Benchmark for C11H7NO2 (P-1)

Volume: calculated: r²SCAN+rVV10 9.74 Å³/atom | experiment: 10.18 Å³/atom (123 K, diffraction)